First-principles data

tetragonal Co3Ga2 (P4/mmm) was studied in r2SCAN+rVV10, where its shear elastic modulus equals 75 GPa and its Young's modulus equals 200 GPa.
The (211) surface of Ba2Sb2O7 (Imma) was studied in r2SCAN+rVV10, where its surface energy per unit area equals 1.32 J m-2.
cubic CrRhTi2 (Fm-3m) (double counting: fixed, bands: r2scan, kelvin: 600) was studied in r2SCAN+DMFT at 600 K with a fixed double counting, where its percentage of magnetic-ion-derived states at the poorer edge of the DMFT gap Eg, reported as 0 if Eg is zero or set by a wide band equals 0.00 %.
BiSeI (Pnma) was studied in r2SCAN+rVV10, where its volume equals 33.0 Å3/atom. Experiment gives it a volume of 32.34 Å³/atom (293 K, diffraction).